DFT results

Fe (space group Fm-3m), at 7.5 GPa by LDA (remark: doubtful) → incompressibility 378 GPa [experimental value: Fe (Im-3m) at ambient pressure: bulk modulus 168.1 GPa (300 K, Vinet fit to the X-ray compression data of Dewaele et al.)]
ordered Hg0.25Zn0.75Se (space group P3m1) by PET-OMAD-S (machine-learned potential) → incompressibility 57 GPa
In5 N2 P1 Sb2 (space group C2/m) by PBEsol → incompressibility 73 GPa
Cr1 Ta5 (space group P-3m1) by HSE06 → incompressibility 200 GPa
N1 Ni1 Zr3 (space group Cmcm) by PET-OMAD-S (machine-learned potential) → incompressibility 147 GPa
As6 Ge1 Hf4 Pb1 (space group I-42m) by HSE06 → incompressibility 114 GPa
Nb1 Pt1 Ta2 (space group Fm-3m) by PBEsol → incompressibility 232 GPa
Cd2 O3 Zn1 (space group Cc) by MACE-MPA-0 (machine-learned potential) → incompressibility 103 GPa
BaSrAg2Ga2 (space group P-3m1) by HSE06 → incompressibility 34 GPa
ordered AlP0.8As0.2 (space group Imm2) by PBEsol → incompressibility 84 GPa
BaSrCd2O2S2 (space group P3m1) by MACE-MPA-0 (machine-learned potential) → incompressibility 49 GPa
O8 Zn6 Zr1 (space group Fm-3m) by PBEsol → incompressibility 149 GPa
ScTi5 (space group P-62m) by HSE06 → incompressibility 110 GPa
ZrTa3Al2 (space group Fmm2) by PBEsol → incompressibility 164 GPa
ZnGePAs (space group R3m) by PET-OMat-S (machine-learned potential) → incompressibility 59 GPa
Ba2Ag (space group P-3m1) by PBEsol → incompressibility 11 GPa